- intermetallic YFe8Co4 in I4/mmm: r2SCAN meta-GGA largest atom-resolved magnetic moment 2.92 μ_B, spontaneous magnetization 1.98 T, unsigned degree of spin polarisation at E_F 55 %, energetic preference for ferromagnetism over the lowest-lying alternative ordering 265 meV per magnetic atom
- CrPoI in F-43m: r2SCAN+rVV10 largest atom-resolved magnetic moment 3.43 μ_B, spontaneous magnetization 0.00 T, energetic preference for ferromagnetism over the lowest-lying alternative ordering -35 meV per magnetic atom
- manganese scandium aluminum selenide (MnScAlSe4) in P3m1: r2SCAN+rVV10 largest atom-resolved magnetic moment 4.12 μ_B, spontaneous magnetization 0.00 T, unsigned degree of spin polarisation at E_F 0.00 %, energetic preference for ferromagnetism over the lowest-lying alternative ordering -103 meV per magnetic atom
- Fe2Co2B in Pmmn: r2SCAN meta-GGA (remark: the magnetic order is undecided) largest atom-resolved magnetic moment 3.11 μ_B, spontaneous magnetization 1.78 T, unsigned degree of spin polarisation at E_F 14 %, energetic preference for ferromagnetism over the lowest-lying alternative ordering -3 meV per magnetic atom [experiment: Fe2Co2B (amorphous): saturation magnetisation = 1.499 T]
- cesium titanium telluride (CsTiTe2) in P-3m1: r2SCAN meta-GGA (remark: the magnetic order is undecided) largest atom-resolved magnetic moment 0.94 μ_B, spontaneous magnetization 0.09 T, energetic preference for ferromagnetism over the lowest-lying alternative ordering 0.0 meV per magnetic atom
- intermetallic ScZr4Ti3Fe16 in P3m1: r2SCAN meta-GGA largest atom-resolved magnetic moment 2.60 μ_B, spontaneous magnetization 0.96 T, unsigned degree of spin polarisation at E_F 8 %
- Bi6IrO12 in R-3: HSE06 hybrid DFT (remark: the magnetic order is undecided) largest atom-resolved magnetic moment 1.14 μ_B, spontaneous magnetization 0.00 T, energetic preference for ferromagnetism over the lowest-lying alternative ordering -29 meV per magnetic atom
- thorium gold bismuth arsenide (Th4AuBi2As) in P4/mmm: r2SCAN+rVV10 largest atom-resolved magnetic moment 0.25 μ_B, spontaneous magnetization 0.00 T, unsigned degree of spin polarisation at E_F 0.00 %, energetic preference for ferromagnetism over the lowest-lying alternative ordering -13 meV per magnetic atom
- rubidium copper oxide (Rb3Cu2O5) in Cmcm: r2SCANh (remark: the magnetic order is undecided) largest atom-resolved magnetic moment 0.94 μ_B, spontaneous magnetization 0.05 T, energetic preference for ferromagnetism over the lowest-lying alternative ordering 0.0 meV per magnetic atom
- intermetallic CaMn3Pd2 in P6/mmm: r2SCAN meta-GGA largest atom-resolved magnetic moment 4.03 μ_B, spontaneous magnetization 0.00 T, unsigned degree of spin polarisation at E_F 0.00 %, energetic preference for ferromagnetism over the lowest-lying alternative ordering -97 meV per magnetic atom
- GaCrGeS5 in P2/c: r2SCAN+rVV10 (remark: the magnetic order is undecided) largest atom-resolved magnetic moment 2.74 μ_B, spontaneous magnetization 0.11 T, energetic preference for ferromagnetism over the lowest-lying alternative ordering -1 meV per magnetic atom
- chromium manganese iron carbide (CrMnFeC) in Pna21: r2SCAN meta-GGA largest atom-resolved magnetic moment 2.64 μ_B, spontaneous magnetization 0.81 T, unsigned degree of spin polarisation at E_F 5 %
- beryllium manganese aluminum oxide (BeMnAl2O6) in Pnma: HSE06 hybrid DFT largest atom-resolved magnetic moment 2.54 μ_B, spontaneous magnetization 0.00 T, energetic preference for ferromagnetism over the lowest-lying alternative ordering -2 meV per magnetic atom
- ε-iron(III) oxyhydroxide: r2SCAN+U largest atom-resolved magnetic moment 3.92 μ_B, spontaneous magnetization 0.00 T, energetic preference for ferromagnetism over the lowest-lying alternative ordering -192 meV per magnetic atom [experiment: FeO(OH) (Pnma): ordered moment = 4.45 μB (powder, for Fe, neutron diffraction); FeO(OH) (α, goethite, Pnma): saturation magnetisation = 0.0025 T (298 K, approximate, weak ferromagnetism of antiferromagnet)]
- potassium silver copper fluoride (KAgCuF6) in C2/c: r2SCAN+rVV10 largest atom-resolved magnetic moment 1.16 μ_B, spontaneous magnetization 0.00 T, energetic preference for ferromagnetism over the lowest-lying alternative ordering -48.5 meV per magnetic atom
- GeIn2NiO6 in P-3c1: r2SCAN+U largest atom-resolved magnetic moment 1.75 μ_B, spontaneous magnetization 0.00 T, energetic preference for ferromagnetism over the lowest-lying alternative ordering -1 meV per magnetic atom